{"compound": "O6 Pr2 Rh1 Sc1", "space_group": "Pmc2₁", "method": "HSE06", "remark": "4f levels left out", "calculated electronic band gap [eV]": 2.30}
{"compound": "elpasolite Cs₂LiLaCl₆", "method": "HSE06", "calculated electronic band gap [eV]": 6.32}
{"compound": "NaCu2NbS4", "space_group": "Ama2", "method": "r2SCAN+rVV10", "calculated electronic band gap [eV]": 1.82}
{"compound": "N3 O1 P2 Tl1", "space_group": "Ima2", "method": "HSE06", "calculated electronic band gap [eV]": 4.28}
{"compound": "Ga2 I4 Sr1", "space_group": "Cmmm", "method": "DD-RSH-CAM with spin-orbit coupling", "calculated electronic band gap [eV]": 2.07}
{"compound": "Ge1 I2", "space_group": "Pnma", "experiment": "Ge1 I2 (P-3m1): band gap 2.59 eV (optical measurement)", "method": "DD-r2SCANH with spin-orbit coupling", "calculated electronic band gap [eV]": 2.46}
{"compound": "Cu1 Hf1 Se5 Ta1", "space_group": "Cmc2₁", "method": "r2SCAN+rVV10", "calculated electronic band gap [eV]": 0.00}
{"compound": "Li2Be3Si", "space_group": "P312", "method": "r2SCAN", "calculated electronic band gap [eV]": 0.00}
{"compound": "Li2Te2O5", "space_group": "P21/c", "method": "HSE06", "calculated electronic band gap [eV]": 4.45}
{"compound": "Be1 Cs1 Nb1 O4", "space_group": "P2₁", "method": "r2SCAN", "calculated electronic band gap [eV]": 4.71}
{"compound": "Cl1 S1 Sb1", "space_group": "Pna2₁", "method": "r2SCAN+D4", "calculated electronic band gap [eV]": 1.96}
{"compound": "Cs1 Hg1 Sc1 Se3", "space_group": "P2₁/m", "method": "HSE06", "calculated electronic band gap [eV]": 1.96}
{"compound": "NaTl2ScCl6", "space_group": "Fm-3m", "method": "HSE06", "calculated electronic band gap [eV]": 5.34}
{"compound": "Lu1 Na1 O2", "space_group": "R-3m", "method": "HSE06", "calculated electronic band gap [eV]": 5.69}
{"compound": "Na1 Sb1 Se2", "space_group": "C2/c", "experiment": "Na1 Sb1 Se2 (Fm-3m): band gap 1.3 eV (298 K, approximate)", "method": "HSE06", "calculated electronic band gap [eV]": 1.07}
{"compound": "AgNbO3", "space_group": "R-3", "experiment": "AgNbO3 (perovskite): band gap 2.7 eV (approximate value)", "method": "HSE06", "calculated electronic band gap [eV]": 3.85}